Calculated properties

Compound & Symmetry & Functional & Result & lab value \\
\hline
Re2O7 (perrhenic anhydride) & P2_12_12_1 & DFT (LDA) & volume 13.1 Å3/atom & volume 14.38 Å³/atom (diffraction) \\
In1 Pd2 Ti1 & Fm-3m & AM05 & volume 16.0 Å3/atom & - \\
La3 Si2 & P4/mbm & optB88-vdW & a 7.922 angstrom; lattice constant c 4.439 angstrom & a = 7.87, c = 4.5 Å \\
chromium germanium carbide MAX phase & P6_3/mmc & r²SCAN+D3 & volume 11.6 Å3/atom & - \\